compound & symmetry & system & functional & remark & result & experiment \\
\hline
La6RhCo2 & P-31m & (11-20) surface plane, 10.4 Å slab & r2SCAN meta-GGA & - & work function 2.55 eV & - \\
Ru6Al5P & Immm & - & HSE06 hybrid DFT & - & calculated band gap 0.00 eV & - \\
HfAuCuIn & - & (110)-oriented slab, roughly 9 Å in thickness, outermost Cu sites occupied by Ag & HSE06 hybrid DFT & - & density of states within about 0.2 eV of the Fermi level 0.322 states/eV per atom & - \\
ScHf2Mn9 & C2/m & neutral O at an interstitial site, cell size N_atoms = 36 & DFT (PBEsol) & doubtful: it relaxed to a cell whose proportions differ from the given one's by over 8% & density of states within about 0.4 eV of the Fermi level 1.209 states/eV per atom; spin polarisation near the Fermi level 3.63 %; net spin moment of the cell 3.466 μB; largest spin moment on one atom 1.510 μB & - \\
Mg3Pt12Bi & P4/mmm & - & r2SCAN meta-GGA & - & density of states within about 0.4 eV of the Fermi level 0.640 states/eV per atom & - \\
TaSnSSe3 & P3m1 & neutral Sn on the Ta site, cell size N_atoms = 24 & DFT-LDA & - & density of states within about 0.4 eV of the Fermi level 0.239 states/eV per atom & - \\
Mg3Cd4S6Se & Cm & - & HSE06 hybrid DFT & - & calculated widest gap near the Fermi level 2.566 eV; calculated gap between filled and empty levels 2.566 eV & - \\
LaYAgZn & P4mm & (110) surface, 10.2 Å film & r²SCAN+SOC & doubtful: it includes the strain energy of another functional's geometry & surface energy 0.97 J/m² & - \\
titanium (Ti) & R-3m & (11-20) surface plane, 7.2 Å slab & DFT (PBEsol) & - & surface energy 2.07 J/m² & Ti (phase not stated): mean surface energy = 1.7 J/m² (high temperature, printed temperature unit doubtful) \\
NiAs-type magnesium telluride & - & Y-for-Mg substitution, 1 of 18 replaced & r2SCAN meta-GGA & - & lattice constant a 4.222 Å; lattice constant c 6.898 Å; mean distance from the doped site to its 6 nearest neighbours 3.053 Å; change in volume per atom 1.415 % & - \\
Hf2TiGa2 & P4/mbm & (1 0 0) surface plane, 3.5 Å slab & DFT (PBEsol) & - & density of states within about 0.2 eV of the Fermi level 1.329 states/eV per atom; spin polarisation near the Fermi level 1.54 %; largest spin moment on one atom 0.645 μB & - \\
Y4N3 & I4/mmm & - & TM & - & density of states within about 0.4 eV of the Fermi level 0.353 states/eV per atom & - \\
Cu2TeCl6 & - & neutral Te vacancy in a sheet, cell size N_atoms = 36 & DFT (PBEsol) & - & work function 6.17 eV & - \\
SrLaAu3 & Cmcm & (0 0 1) surface plane, 6.9 Å slab & HSE06 hybrid DFT & doubtful: it includes the strain energy of another functional's geometry & surface energy 0.82 J/m² & - \\
Ta4B3Sn & P63/mmc & neutral Ta vacancy (3-fold site), 48-atom cell & r2SCAN meta-GGA & - & density of states within about 0.4 eV of the Fermi level 0.246 states/eV per atom & - \\
monazite-type lead selenate & - & (0 0 1) surface plane, 10.5 Å slab & r2SCAN meta-GGA & - & calculated smallest direct gap 4.096 eV & bulk PbSeO4 (P21/c): band gap = 4.3 eV (powder, diffuse reflectance) \\
Ti5CrN6 & C2/m & - & DFT (PBEsol) & not the ground state & lattice constant a 5.127 Å; lattice constant b 8.878 Å; lattice constant c 5.120 Å; density 5.681 g/cm³; mean distance to the nearest neighbour 2.074 Å; β of the conventional cell 109.7 ° & - \\
Y3AsS2 & P-3m1 & (11-20) surface plane, 7.9 Å slab & r2SCAN meta-GGA & - & density of states within about 0.2 eV of the Fermi level 0.517 states/eV per atom & - \\
RbK2Nb3O9 & P3m1 & - & HSE06 hybrid DFT & - & formation energy -2.56 eV per atom & - \\
Be2Hf & P6/mmm & (11-20) surface plane, 5.7 Å slab & HSE06 hybrid DFT & - & calculated band gap 0.00 eV & - \\
CsZnAs & C2/m & (0 1 0) surface plane, 4.2 Å slab & LDA+U & - & calculated band gap 0.24 eV & - \\
tetragonal rutile vanadium dioxide & - & Se-for-O substitution, 1 of 16 replaced & DFT (PBEsol) & doubtful & substitution energy 4.92 eV & - \\
ZrRh3Ge2 & P63/mmc & - & MACE-MPA-0 (machine-learned potential) & - & shear modulus (Hill average) 65.15 GPa; Young's modulus (Hill average) 176.6 GPa; elastic constant C11 303.0 GPa; elastic constant C12 186.2 GPa; elastic constant C13 146.9 GPa; elastic constant C33 277.4 GPa & - \\
Cs4Cl3Br & Pm-3m & neutral Cl vacancy, cell size N_atoms = 32 & GW (G0W0 from r²SCAN) & - & calculated widest gap near the Fermi level 4.580 eV; calculated gap between filled and empty levels 1.873 eV & - \\